[DFT (LDA)] RuB2-type OsB₂, neutral vacancy on the B sublattice, 24-atom cell, B-rich (remark: doubtful: it includes the strain energy of another functional's geometry): E_form = 1.34 eV
[SevenNet-l3i5 (machine-learned potential)] rock-salt BaO in Fm-3m, neutral O vacancy, 32-atom cell, Ba-rich: E_form = -0.24 eV
[rev-vdW-DF2] ordered Sn₀.₅Ge₀.₅Se in Pmc2₁, #26, free-standing 2D crystal, 1 layer: ΔE_f = -0.22 eV/atom
[MACE-MPA-0 (machine-learned potential)] ordered GeZr₀.₅Ti₀.₅O₄ in P2, #3: ΔE_f = -2.50 eV/atom
[DFT-PBE] MgGeP₂ in I4̄2d, #122, (110) face, 8.2 Å film: ionization potential (IP) = 5.40 eV
[DFT (LDA)] NiCu, film with its surfaces parallel to the (101) planes, about 8 Å thick ({111} on the underlying cubic axes): lattice parameter a = 2.441 Å, unit cell dimension b = 4.271 Å, mean nearest-neighbour (NN) spacing = 2.406 Å, height difference Δz between the highest and lowest atoms = 6.041 Å
[DFT-PBE] Ta₃AlC₂ in P6₃/mmc, #194, Zn on the Al site, 12.5% Zn: lattice parameter a = 3.102 Å, length of lattice vector c = 19.23 Å, average distance from the impurity site to the 12 nearest atoms = 2.982 Å, ΔV_atom/V_atom = 0.018 %
[DFT-PBE] SrTaNO₂ in Pmc2₁, #26, (010) face, 11.5 Å film: theoretical bandgap energy = 1.90 eV; vs lab value: bulk SrTaNO2 (tetragonal perovskite, I4/mcm): band gap 2.1 eV (powder, diffuse reflectance)
[HSE06@PBE] orthorhombic SnSe in Pnma, #62, free-standing 2D crystal, 4 layers: theoretical bandgap energy = 1.10 eV; vs lab value: SnSe (alpha phase, Pnma): band gap 1.4 eV (few layers, film, 6 layers, 4.2 K, scanning tunneling spectroscopy)
[SevenNet-l3i5 (machine-learned potential)] InAl₂N₃ in Cmc2₁, #36, (110) face, 14.7 Å film: γ_surf = 1.67 J/m²
[DFT-r2SCAN] Ti5NbRu6 in I4/mmm (remark: doubtful): near-Fermi-level density of states (DOS, window half-width ≈ 0.4 eV) = 0.470 states/eV per atom
[PET-MAD-S 1.6 (machine-learned potential)] L12 YAl3 in Pm-3m: Hill-averaged shear modulus G_H = 59.30 GPa, Hill-averaged Young's modulus = 138.5 GPa, elastic constant C11 = 138.6 GPa, elastic constant C12 = 34.96 GPa, elastic constant C44 = 64.91 GPa, isotropic Poisson ratio (VRH) = 0.168